Simulation summary

[LDA] ScFe5Ga7 [Cm]: DOS near EF (about ±0.4 eV) = 0.611 states/eV per atom, DOS spin polarization near EF = -20.47 %, maximum site-projected spin moment = 2.413 μB
[r2SCAN] Cu8Ge [I4/mmm], Co dopant on a Cu site (next to 10 Cu and 2 Ge), 1 in 24: DOS near EF (about ±0.4 eV) = 0.327 states/eV per atom, DOS spin polarization near EF = -6.39 %
[r2SCAN] Mg4In3 [P6_3/m]: DOS near EF (about ±0.4 eV) = 0.392 states/eV per atom
[HSE06] LaAg3In2 [P63/mmc], neutral La-on-In antisite, 36-atom cell: DOS near EF (about ±0.4 eV) = 0.328 states/eV per atom
[PBEsol] TiTaRuAl5 [P4/mmm]: DOS near EF (about ±0.4 eV) = 0.637 states/eV per atom
[TM] Ni2AuIn2 [P4/mbm]: DOS near EF (about ±0.4 eV) = 0.516 states/eV per atom
[PBEsol] 2H-AgNiO2 [P6_3/mmc]: DOS near EF (about ±0.4 eV) = 0.532 states/eV per atom, DOS spin polarization near EF = 53.15 %, maximum site-projected spin moment = 0.609 μB; vs observed: AgNiO2 (2H hexagonal, charge-ordered sqrt3 x sqrt3 cell, P6322): ordered moment = 1.522 μB (for Ni, 4 K, neutron powder diffraction)
[PBEsol] Fe4TiSi3 [P4/mmm], P substituting for Si (site 1 of 3), 1 in 12: DOS near EF (about ±0.4 eV) = 0.586 states/eV per atom
[r2SCAN] Ni4GeSi3 [Cmc21]: DOS near EF (about ±0.4 eV) = 0.275 states/eV per atom
[PBEsol] NiRh2O4 [I41/amd], As substituting for O, 1 in 16: DOS near EF (about ±0.4 eV) = 0.641 states/eV per atom, DOS spin polarization near EF = -39.18 %, net spin magnetization integrated over the cell = 6.821 μB, maximum site-projected spin moment = 1.316 μB
[PBEsol] Mg15Y [P-6m2], In dopant on a Mg site (site 5 of 5), 1 in 30: DOS near EF (about ±0.4 eV) = 0.488 states/eV per atom
[r2SCAN] Sr2CuO2F2 [Fmmm]: DOS near EF (about ±0.4 eV) = 0.106 states/eV per atom
[r2SCAN] HfTa3N6 [P2_1/m], S dopant on a N site (site 6 of 6), 1 in 24: DOS near EF (about ±0.4 eV) = 0.224 states/eV per atom
[LDA] Cu6Zn [R-3], Hg dopant on a Zn site, 1 in 4: DOS near EF (about ±0.4 eV) = 0.291 states/eV per atom
[HSE12] FrGaP [Immm], Si dopant on a P site, 16.7% Si: DOS near EF (about ±0.4 eV) = 0.163 states/eV per atom
[r2SCAN] C15 EuPt2, Co dopant on a Pt site, 1 in 16: DOS near EF (about ±0.4 eV) = 2.428 states/eV per atom, DOS spin polarization near EF = 79.07 %, maximum site-projected spin moment = 6.905 μB